DFT results

[vdW-DF-C09] chalcopyrite CuGaSe₂ (space group I4̄2d): volume = 22 Å^3/atom [observed: volume 21.76 Å³/atom (293 K, diffraction)]
[PBE] Na₃CuO₂ (space group R3̄c): volume = 15 Å^3/atom